Calculated properties

Crystal & Space group & Case & Method & Volume [Å³/atom] & experimental value \\
\hline
CrNbSe₄ & Cmmm & - & DFT (LDA) & 21.3 & - \\
LaLuAl₂O₆ & R32 & - & DFT-r2SCAN & 10.4 & - \\
Hf₃Si₃N₈ & R3 & ε_[11̄00] = +0.5%, uniaxial & CHGNet 0.3.0 (machine-learned potential) & 12.0 & - \\
LaAgPbSb & P4/nmm & - & DFT (LDA) & 25.6 & - \\
Ni3Pd3Sn2 & Pmm2 & - & PET-OMat-S (machine-learned potential) & 14.8 & - \\
Co4Hf4Ge7 & I4/mmm & - & DFT-PBE & 15.1 & - \\
hexagonal molybdenum phosphide & - & - & DFT-PBE & 14.5 & volume = 14.35 Å³/atom (diffraction) \\
LuTaO₄ (lutetium tantalate) & Immm & - & MACE-MPA-0+D3(BJ) (machine-learned potential) & 12.8 & LuTaO4 (P2/c): volume = 11.92 Å³/atom (diffraction) \\